ZnAs (Pbca) (at 12 GPa) was studied in r2SCAN, where its lowest zone-center optical phonon frequency (negative if imaginary) equals 50.17 1/cm, its directionally averaged lattice thermal conductivity κL at 300 K equals 4.984 W/(m K) and its lattice thermal conductivity (κxx + κyy + κzz)/3 at 300 K with one isotope per element equals 5.020 W/(m K). In the lab, ZnAs (Pbca) at ambient pressure shows a thermal conductivity of 2 W/(m K) (295 K, total conductivity measured at 2-400 K).

Within HSE12s, Y₃Ca (#187) is found to have a calculated band gap of 0.00 eV.

PtTiTe₄ (#164) was studied in PBEsol+DMFT, where its largest long-lived d-shell local moment in the paramagnetic state equals 0.232 μB, its maximum short-time (τ = 0) d-shell moment equals 1.566 μB and its quasi-particle mass in units of the bare band mass equals 1.204.

Within PBEsol, NiCoZrHf (#38) (+2% biaxial strain parallel to (001), zero out-of-plane strain) is found to have a calculated band gap of 0.00 eV.

Within HSE06, CuAgSrGe₂ (#119) (remark: without LO-TO splitting) is found to have a highest Γ-point phonon frequency of 215 1/cm.

Sn₂Ca₂SiP (#99) was studied in HSE03, where its calculated band gap equals 0.00 eV.

Zn₂Cd₄Se₅Te (#156) (external pressure of 1.5 GPa) was studied in PET-OMat-S (machine-learned potential), where its lowest zone-center optical phonon frequency (negative if imaginary) equals 21.04 1/cm.

Within PBEsol, Ta₄Ti (#166) is found to have a lowest zone-center optical phonon frequency (negative if imaginary) of 93.37 1/cm, a basal-plane ρe-ph at 300 K of 40.28 μΩ-cm, a ρph(300 K) along c of 37.76 μΩ-cm, an electron-phonon mass enhancement parameter λ of 1.418 and an electron mean free path λ (300 K) of 1.638 nm.

Within OFR2, PtPdCo₂ (#123) is found to have an average volume per atom of 12.9 A^3/atom.

Na2CuPS4 (I-42m) was studied in PBEsol (remark: doubtful), where its me* equals 0.55 m_0.

Within RS-DDH, Tl₂LiRbBrCl₃ (#6) is found to have a calculated lowest direct band-gap energy E_dir of 5.511 eV.

Within PBEsol, Zn₄Li₅ (#164) is found to have an average volume per atom of 14.3 A^3/atom.

B₃P₂Sb (#44) was studied in PBEsol (remark: doubtful), where its mean electronic dielectric constant ε∞ equals 10.49 and its n∞ (orientational average) equals 3.239.

Within SevenNet-0 (machine-learned potential), MgBaCO₃F₂ (#176) is found to have a bulk modulus B0 of 54 GPa.

Within r2SCAN, MgSc2GeO6 (R-3) is found to have an average volume per atom of 10.6 A^3/atom.

Within r2SCAN+D3(BJ)-ATM, C₂FNO (#2) is found to have a lowest zone-center optical phonon frequency (negative if imaginary) of 49.22 1/cm, a mean electronic dielectric constant ε∞ of 2.053 and a n∞ (orientational average) of 1.433.